formula  symmetry  system  theory  remark  calculated minimum vertical band gap [eV]  experiment
rhombohedral AlGa$_2$B$_2$As$_5$  R3m, No. 160  -  TASK  -  0.675  -
SnSiO4  Cmmm  -1% uniaxial strain along [001]  RS-DDH  -  4.870  -
triclinic InCu$_2$BTe$_2$Se$_2$  P1, No. 1  -  hybrid DFT (HSE06)  -  1.568  -
tetragonal ordered In$_{0.25}$Ga$_{0.75}$P$_{0.5}$Sb$_{0.5}$  P-4m2, No. 115  -  r2SCAN+D3(BJ)  -  0.415  -
tetragonal In$_2$LiAsTe$_2$  I-4m2, No. 119  -  M08-SO  -  2.480  -
monoclinic AlIn$_3$Sc$_2$N$_6$  C2/m, No. 12  -  B1WC  -  3.301  -
rhombohedral Zn$_5$Cd$_2$BeTe$_8$  R3m, No. 160  -  hybrid DFT (HSE06)  -  1.869  -
trigonal GaB$_2$Sb$_3$  P3m1, No. 156  -  HSE12  doubtful  0.701  -
RbHS  P21/m  -0.75% biaxial strain in the (010) plane  DFT-PBEsol  -  3.064  -
In4Se5S  Pm  on the lattice of Sc4Se5S  hybrid DFT (HSE06)  -  1.307  -
monoclinic HfGeO$_4$  C2/m, No. 12  -  TM  -  4.026  -
tetragonal ordered Cd$_{0.8}$Zn$_{0.2}$Se  I-4m2, No. 119  -  hybrid DFT (HSE06)  -  1.570  -
orthorhombic S  Cmme, No. 67  -  BEEF-vdW  -  1.251  -
rhombohedral ZnBeSTe  R3m, No. 160  +1.6% axial strain in the [0001] direction  DFT (LDA)  -  0.903  -
Ruddlesden-Popper SnBa$_2$O$_4$  I4/mmm, No. 139  +1% axial strain along [001] at fixed cross-section  GW (G0W0 from HSE06)  -  5.349  -
cubic Nb$_2$HfO$_7$  Pa-3, No. 205  external pressure of 2 GPa  DFT-PBEsol  -  3.820  -
beta-CuRbC$_2$  -  -  hybrid DFT (HSE06)  -  3.303  -
tetragonal ordered Mg$_{0.5}$Zn$_{0.5}$O  P4/mmm, No. 123  +3% axial strain in the [110] direction  DFT (r2SCAN)  -  3.505  Mg0.5Zn0.5O (alloy, P63mc): band gap = 4.5 eV (film)
cubic OsScNaH$_6$  F-43m, No. 216  external pressure of 8 GPa  hybrid DFT (HSE06)  -  4.314  -
Al5P2As2Sb  I-4m2  on the lattice of Ga5P2As2Sb  B3LYP  -  2.277  -
tetragonal In$_3$P$_2$Sb  I-4m2, No. 119  external pressure of 3 GPa  B3LYP  -  1.094  -
orthorhombic Ca$_2$BeSbBi  Cmc2$_1$, No. 36  -  DD-PBE0  -  1.040  -
Na3TaSe4  I-42m  -  WC  -  2.492  -
trigonal Ba$_3$P$_2$  P-3m1, No. 164  -  revM06  doubtful  1.966  -